Simulation summary

Calculations on NiMn3 [Pm-3m] with r2SCAN+rVV10 (remark: doubtful) yield a mean atomic volume of 10.3 Å^3/atom.
Calculations on delta-AuSn [P63/mmc] (-1% uniaxial strain along [0001]) with DFT (r2SCAN) yield a DOS within ~0.2 eV of E_F of 0.314 states/eV per atom and a Fermi-surface average of v_F of 12.09 10⁵ m/s.
With SevenNet-l3i5 (machine-learned potential), we obtain for CrAu3 [Pm-3m] (remark: without LO-TO splitting) a maximum zone-center phonon frequency (no LO-TO splitting) of 114 cm^-1.
Calculations on AlB2-type calcium disilicide with DFT (r2SCAN) (remark: without LO-TO splitting) yield a maximum zone-center phonon frequency (no LO-TO splitting) of 437 cm^-1. When CaSi2 (layered Zintl phase, R-3m) is measured, the highest zone-centre phonon is 415 cm⁻¹ (powder, Raman spectroscopy).
With vdW-DF3-opt1, we obtain for InCu2Ta [Fm-3m] a DOS within ~0.2 eV of E_F of 0.499 states/eV per atom and a Fermi-surface average of v_F of 3.534 10⁵ m/s.
Calculations on Cu2SiS3 [Cmc2_1] ((010) biaxial strain, ε = +2.25%) with hybrid DFT (HSE06) yield a calculated E_gap of 2.30 eV. In the lab, unstrained Cu2SiS3 (phase not stated) shows a band gap of 2.56 eV.
With hybrid DFT (HSE06), we obtain for strontium orthoplumbate [I4/mmm] a mean atomic volume of 16.1 Å^3/atom. Measurements on Sr2PbO4 (Pbam) find a volume of 15.47 Å³/atom (diffraction).
With optB88-vdW, we obtain for V10TaZr [C2/m] a DOS within ~0.4 eV of E_F of 1.632 states/eV per atom.